Calculated properties

(11-20) Ag2Co2Cu surface (No. 160), 8.0 Å film; vdW-DF-C09; average DOS within approximately ±0.2 eV of the Fermi level: 1.042 states/eV per atom; maximum site-projected spin moment: 1.859 Bohr magnetons
Br3CsMn (No. 194); DFT-HSE06 (remark: not the ground state); volume: 34.6 A^3/atom; vs lab value: volume = 32.76 Å³/atom (diffraction)